First-principles data

Calculations on Ta2NiB2 in P4/mbm, no. 127 with r2SCAN yield a formation energy from the elements of -0.68 eV/atom.
Calculations on CuO in Cccm, no. 66 with r2SCAN yield a formation energy from the elements of -0.67 eV/atom. In experiments on CuO (C2/c), the formation enthalpy is -157 kJ/mol (298 K).
Calculations on LiAlO2 in P63/mmc with r2SCAN yield a formation energy from the elements of -2.92 eV/atom. In experiments on LiAlO2 (P41212), the formation enthalpy is -1190 kJ/mol (298 K, Kubaschewski's thermochemical tables).
With r2SCAN, we obtain for Na2MnSnS4 in I-4, no. 82 a formation energy from the elements of -1.03 eV/atom.
With r2SCAN+rVV10, we obtain for RhAs in F-43m a formation energy from the elements of -0.18 eV/atom.
With r2SCAN, we obtain for Lu4Y2MgNi2 in Immm a formation energy from the elements of -0.21 eV/atom.
Calculations on CsAgHgS2 in I-4m2, no. 119 with r2SCAN yield a formation energy from the elements of -0.59 eV/atom.
With r2SCAN+U, we obtain for Na2FeO3 in C2/c, no. 15 a formation energy from the elements of -1.57 eV/atom.
Calculations on BaCrRuH7 in P4_2/mmc, no. 131 with r2SCAN yield a formation energy from the elements of -0.19 eV/atom.
With r2SCAN+U+rVV10, we obtain for MgCoWCl7 in P2/c, no. 13 a formation energy from the elements of -1.36 eV/atom.
With r2SCAN+rVV10, we obtain for Sb2Te2S in P-3m1, no. 164 a formation energy from the elements of -0.19 eV/atom.
With r2SCAN, we obtain for Mo3B in P422, no. 89 a formation energy from the elements of -0.03 eV/atom.
With r2SCAN+U+rVV10, we obtain for KCoO2 in I-42d, no. 122 a formation energy from the elements of -1.40 eV/atom.
With r2SCAN, we obtain for Li4Si3O8 in I-4 a formation energy from the elements of -2.73 eV/atom.
With r2SCAN, we obtain for FeNiAl2 in Pmmm, no. 47 a formation energy from the elements of -0.44 eV/atom. Measurements on AlFe0.5Ni0.5 (alloy, Pm-3m) find a formation enthalpy of -89 kJ/mol (high-temperature direct synthesis calorimetry).
Calculations on Co3Sc2F15 in C2/m with PBEsol yield a formation energy from the elements of -2.59 eV/atom.